Computed values

Mg2SnGeO6 in C2/m, No. 12 by DD-r2SCANH => calculated band gap 5.57 eV
OsC4O4 in Ibam, No. 72 by DSH => calculated band gap 4.44 eV
fcc Cu, sheared by +5.4% between the [001] and [110] axes by HSE06 hybrid DFT => calculated band gap 0.00 eV [experiment: unstrained Cu (Fm-3m): band gap = 0 eV (a metal, no gap)]
Sc3RhNi2 in P4/mmm, No. 123 by HSE06 hybrid DFT => calculated band gap 0.00 eV
ZnO in P42/mnm, No. 136, ε_[001] = +2.4%, uniaxial by B1WC => calculated band gap 2.25 eV [experiment: unstrained ZnO (wurtzite, P63mc): band gap = 3.37 eV (bulk)]
MgZnSe2 in R3m, No. 160, biaxial ε_∥ = -1.5%, (0001) plane by HSE06 hybrid DFT => calculated band gap 2.79 eV
Mg2Cd3Se3Te2 in R3m, No. 160, -3.6% [0001] uniaxial strain, lateral dimensions fixed by DFT (PBEsol) => calculated band gap 0.43 eV
In4AlP3Sb2 in Imm2, No. 44 by DFT (PBEsol) (remark: doubtful: the gap is so narrow that the bands may be crossed or inverted) => calculated band gap 0.05 eV
orthorhombic CsSnBr3 in Pnma, No. 62 by r2SCAN+D3(BJ) => calculated band gap 2.84 eV
PdAgO2 in C2/m, No. 12 by HSE06 hybrid DFT => calculated band gap 1.35 eV
TiSnO4 in I-4m2, No. 119, biaxial ε_∥ = +4.5%, (001) plane by r2SCAN meta-GGA => calculated band gap 2.50 eV
Cd3Hg3Se2Te4 in Cm, No. 8, +2.4% [010] uniaxial strain, lateral dimensions fixed by CAM-B3LYP => calculated band gap 2.87 eV
NiAs-type BaO, ε_[1-100] = -1.2%, uniaxial by SCAN => calculated band gap 2.89 eV [experiment: unstrained BaO (rocksalt, Fm-3m): band gap = 4.0 eV]
Hf4InGa in C2/m, No. 12, constrained to the Ti4InGa lattice by HSE06 hybrid DFT => calculated band gap 0.00 eV
TlGeSbCl6 in P312, No. 149 by WC => calculated band gap 2.27 eV
AlTaO4 in F-43m by DFT-LDA => calculated band gap 4.86 eV
Ti3SnC in Pm-3m, No. 221 by WC => calculated band gap 0.00 eV
Mg4Cd2TeSe5 in P1, No. 1 by HSE06 hybrid DFT => calculated band gap 2.74 eV
Ba2MgO3 in Immm, No. 71 by r2SCAN meta-GGA => calculated band gap 2.41 eV
Al3PAsSb in C222, No. 21 by B3PW91 => calculated band gap 1.99 eV
RbKAuAs in Ama2, No. 40 by HSE06 hybrid DFT => calculated band gap 1.59 eV
CsScS2 in P63/mmc, No. 194, under 3 GPa pressure by DFT-LDA => calculated band gap 1.23 eV
BaCuIn in P-6m2, No. 187 by DFT (PBEsol) => calculated band gap 0.00 eV
RbYIn2F6 in R3, No. 146 by HSE06 hybrid DFT (remark: doubtful) => calculated band gap 4.37 eV